DFT results

According to r2SCAN, La$_2$ScMg (space group P4mm, #99) has an average volume per atom of 31 Å³ per atom. At the r2SCAN+rVV10 level, C$_6$H$_{12}$CaO$_{12}$S$_2$ (space group P$\bar{1}$, #2) shows an average volume per atom of 10 Å³ per atom. Experimentally, C6H12CaO12S2 (P-1) has a volume of 10.56 Å³/atom (295 K, diffraction). At the r2SCAN level, Rh$_3$Ga$_4$ (space group R$\bar{3}$m, #166) shows an average volume per atom of 15 Å³ per atom. According to r2SCAN+U, Na$_2$Mn$_2$Si$_2$O$_7$ (space group P2$_1$/c, #14) has an average volume per atom of 13 Å³ per atom. When it is measured, the volume is 12.86 Å³/atom (diffraction). At the r2SCAN level, ScPd$_2$Zn (space group P4/mmm, #123) shows an average volume per atom of 16 Å³ per atom. At the r2SCAN level, VFe$_4$Pd$_{15}$ (space group P4/mmm, #123) shows an average volume per atom of 14 Å³ per atom. According to r2SCAN, L10 VRh has an average volume per atom of 13 Å³ per atom. As measured, it has a volume of 13.58 Å³/atom (diffraction). According to r2SCAN, Pd$_2$In$_2$Bi (space group P4/mbm, #127) has an average volume per atom of 20 Å³ per atom. At the r2SCAN level, Na$_2$Ag$_2$ThS$_4$ (space group C2/m, #12) shows an average volume per atom of 23 Å³ per atom. According to r2SCAN, K$_3$LiZn$_2$F$_8$ (space group P$\bar{3}$m1, #164) has an average volume per atom of 15 Å³ per atom. At the r2SCAN+U level, ZnNiF$_4$ (space group P$\bar{1}$, #2) shows an average volume per atom of 11 Å³ per atom. At the r2SCAN level, K$_3$PO$_3$S (space group R3c, #161) shows an average volume per atom of 20 Å³ per atom. According to r2SCAN, LuRuGa$_2$ (space group P2$_1$/m, #11) has an average volume per atom of 17 Å³ per atom. According to r2SCAN, Ce$_5$O$_4$N (space group I4/m, #87) has an average volume per atom of 16 Å³ per atom. According to r2SCAN, Sc8FeSn2 (space group Immm) has an average volume per atom of 22 Å³ per atom. At the r2SCAN level, ThAu2Hg (space group Fm-3m) shows an average volume per atom of 23 Å³ per atom. At the r2SCAN level, Zr6RhIn (space group R-3) shows an average volume per atom of 21 Å³ per atom. According to r2SCAN, Np$_2$Sb (space group P6$_3$/mmc, #194) has an average volume per atom of 22 Å³ per atom. At the r2SCAN level, Li$_2$PrIrH$_8$ (space group P$\bar{3}$m1, #164) shows an average volume per atom of 9 Å³ per atom. At the r2SCAN level, DyFe4Si2 (space group Pnnm, orthorhombic) shows an average volume per atom of 14 Å³ per atom. According to r2SCAN, Sr$_2$MgSnO$_5$ (space group Cmc2$_1$, #36) has an average volume per atom of 14 Å³ per atom. According to r2SCAN+U, Li2Ni3O6 (space group P-1) has an average volume per atom of 9 Å³ per atom. According to r2SCAN+U, CaNiMoO(PO$_4$)$_2$ (space group Pnma, #62) has an average volume per atom of 12 Å³ per atom. At the r2SCAN level, Fr3(B12H12)Cl (space group R-3m) shows an average volume per atom of 14 Å³ per atom.